DFT results

## hexagonal Al3Hf3Pd2 [P-62m]
DFT-r2SCAN results
volume: 18.2 Å³/atom

## tetragonal CGa2Ti6 [P4/mmm]
DFT-r2SCAN results
volume: 15.1 Å³/atom

## rhombohedral CuGaO6Si2 [R3], ε_biax = +2% in the (0001) plane
TASK results
remark: doubtful
hole mass (harmonic mean over directions): 4.654 m_e

## tetragonal La3N2Sn [I4/mmm], at 2 GPa
AM05 results
density of states within about 0.2 eV of the Fermi level: 0.544 states/eV per atom

## monoclinic NiSi4TiW2 [Pm], uniaxial [010] strain of +2.4%
DFT-r2SCAN results
longest distance from Ti to its first shell of neighbours: 2.732 Å

## cubic BaFeO3 [Pm-3m]
TM results
density of states within about 0.2 eV of the Fermi level: 0.231 states/eV per atom
spin polarisation near the Fermi level: -18.02 %
largest spin moment on one atom: 2.936 μB

## monoclinic As4GaIn7P4 [Pm]
DFT-HSE06 results
computed band gap: 0.83 eV

## triclinic C46H44N6S2 [P-1]
r2SCAN+D3(BJ) results
remark: doubtful
static dielectric constant: 5.9

## Ag5Pd5Sn2 [Pmmm]
SevenNet-0 (machine-learned potential) results
volume: 17.6 Å³/atom

## orthorhombic In3Ta5 [Cmmm]
DFT-r2SCAN results
volume: 19.0 Å³/atom

## SrCuMnGe2 [F222], F222 order
DFT-HSE06 results
remark: not the ground state; doubtful: it includes the strain energy of another functional's geometry
formation energy: -0.32 eV/atom

## trigonal bismuth sulfochloride [P3m1]
rev-vdW-DF2 results
volume: 28.1 Å³/atom
observed: BiSCl (Pnma): volume = 25.79 Å³/atom (diffraction)